Calculated properties

Rb2CaMgSb2 (space group Ima2, orthorhombic); r2SCAN; CBM effective mass: 0.22 m_0
Ti5Sb (space group Cmmm, orthorhombic); MACE-MPA-0 (machine-learned potential) (remark: doubtful: it relaxed to a cell whose proportions differ from the given one's by over 8%); bulk modulus B: 104 GPa
InSbSe4 (space group P2/m, monoclinic); rVV10; cell parameter a: 5.486 Å; unit cell dimension b: 4.045 Å; length of lattice vector c: 7.102 Å; theoretical density: 5.848 g/cm³; mean distance to the closest neighbouring atom: 2.817 Å
1T-MnTe2 (space group P-3m1); r²SCAN+rVV10 (remark: without LO-TO splitting); ω_max(Γ): 229 cm^-1; vs measured: MnTe2 (Pa-3): highest zone-centre phonon = 183 cm⁻¹ (single crystal, polarised Raman scattering)
CaCoNiPb2 (space group P4_2/mmc, tetragonal); HSE12; computed energy gap: 0.00 eV
KIn3I4 (space group Cmmm, orthorhombic); PBEsol; wavenumber of the lowest-lying optical phonon at the Brillouin zone centre (negative if imaginary): 17.90 cm^-1
PdSi (palladium monosilicide) (space group F-43m, cubic); HISS; computed energy gap: 0.00 eV; vs measured: PdSi (B31, Pnma): band gap = 0 eV (a metal, no gap)
cubic CaRuO3 (space group Pm-3m); SCAN+rVV10; ΔE_f: -2.04 eV atom⁻¹
Cu3Au-type PdCu3, uniaxial [110] strain of -1.5%; r2SCAN; strain energy: 1.576 meV per atom; σ_uniaxial (tensile > 0): -2.823 GPa
RaCaScPO6 (space group F-43m); HSE06+BSE; E_B of the lowest-lying direct exciton: 0.770 eV; E_X (lowest bright state): 4.735 eV; index of refraction n at a wavelength of 589 nm accounting for electron-hole attraction: 2.070
CaPd6Bi (space group Amm2, orthorhombic); PBEsol; volume per atom: 16.6 A^3/atom
RuCo6Ag3 (space group P3m1, trigonal), uniaxial [1-100] strain of +1.2%; r2SCAN; density of states N(E) averaged over approximately E_F ± 0.2 eV: 0.713 states/eV per atom; DOS spin polarization near E_F: -39.22 %; largest local spin magnetic moment μ_spin: 1.936 μB
La2Cu2PbSn (space group P-6m2, hexagonal), under biaxial strain of +1.6% in the (0001) plane, other dimensions fixed; PBEsol; computed energy gap: 0.00 eV
rutile vanadium(IV) oxide (space group P4_2/mnm, tetragonal), uniaxial [110] strain of +1.5%; LDA; total magnetic moment per atom: 0.31 Bohr magnetons per atom
CSe2 (carbon diselenide) (space group P4_2/mnm, tetragonal), P = 4.5 GPa; rVV10; computed min. direct gap: 1.344 eV
Ta3Nb2C5 (space group Immm, orthorhombic); LDA; density of states N(E) averaged over approximately E_F ± 0.2 eV: 0.336 states/eV per atom
CsZnP (space group P-6m2), -2.4% uniaxial strain along [1-100]; vdW-DF2; volume per atom: 30.2 A^3/atom
Cr3C2 (trichromium dicarbide) (space group Cmcm, orthorhombic), uniaxial [010] strain of +2.4%; HLE17; computed energy gap: 0.00 eV; vs measured: unstrained Cr3C2 (Pnma): band gap = 0 eV (metallic, no gap)
Ni7Li3 (space group C2/m, monoclinic); PBEsol; theoretical density: 6.823 g/cm³; mean distance to the closest neighbouring atom: 2.393 Å; cell parameter a: 12.32 Å; unit cell dimension b: 3.534 Å; length of lattice vector c: 4.881 Å; conventional unit cell angle β: 98.59 °
YPt2Ge2 (space group P4/nmm, tetragonal); PET-OMat-S (machine-learned potential) (remark: doubtful: it relaxed to a cell whose proportions differ from the given one's by over 8%); elastic stiffness coefficient c44: 42.41 GPa; isotropic Poisson ratio (VRH): 0.421; aggregate compressional wave velocity V_P: 3.730 km/s; S-wave velocity of the polycrystalline material: 1.378 km/s; Debye characteristic temperature from elastic data: 175.3 K
Ni10Au2In3Bi (space group Pmmm); MACE-MPA-0 (machine-learned potential); volume per atom: 14.3 A^3/atom
BaZn2P2 (space group P-3m1, trigonal); r2SCAN; ΔE_f: -0.79 eV atom⁻¹
ErSb2O4Cl (space group P4/mmm); r2SCAN; total magnetic moment per atom: 0.38 Bohr magnetons per atom
Cu2ZnGeSTe3 (space group Amm2, orthorhombic), P = 3 GPa; PET-OMat-S (machine-learned potential); volume per atom: 24.3 A^3/atom
Sn2Sb2Te5 (space group P-3m1, trigonal); LAK (remark: doubtful: the gap is so narrow that the bands may be inverted); orientationally averaged effective hole mass (harmonic average): 0.083 m_0
chalcopyrite copper gallium ditelluride (space group I-42d, tetragonal), uniaxial [100] strain of +1.5%; r2SCAN; CBM effective mass: 0.07 m_0
BiAsO4 (bismuth orthoarsenate) (space group I4_1/amd, tetragonal); AM05; volume per atom: 14.5 A^3/atom; vs measured: BiAsO4 (P21/c): volume = 13.35 Å³/atom (diffraction)
rock-salt TaC (space group Fm-3m), +1.6% biaxial strain in the (001) plane; MACE-MPA-0 (machine-learned potential); strain energy: 14.01 meV per atom; mean in-plane stress (negative in compression): 12.12 GPa
Sr4CoAg3 (space group R-3m, rhombohedral); r2SCAN (remark: not the ground state); density of states N(E) averaged over approximately E_F ± 0.2 eV: 0.838 states/eV per atom; DOS spin polarization near E_F: -9.51 %; G_VRH: 14.53 GPa; Young's modulus (Voigt–Reuss–Hill average): 37.54 GPa; elastic stiffness coefficient c11: 49.63 GPa; elastic stiffness coefficient c12: 20.72 GPa
CuMn2InS4 (space group I-42m, tetragonal), lattice fixed to that of CuMn2InSe4; PBEsol+DMFT; largest long-lived d-shell local moment in the paramagnetic state: 4.837 μB; largest instantaneous d-electron local moment: 4.854 μB
KAgHgS2 (space group C2/m, monoclinic), biaxially strained by +1.5% in the (010) plane; evGW@r²SCAN; computed energy gap: 1.14 eV
Sr3ZnS4 (space group P4/mmm, tetragonal); PBEsol; wavenumber of the lowest-lying optical phonon at the Brillouin zone centre (negative if imaginary): -166.6 cm^-1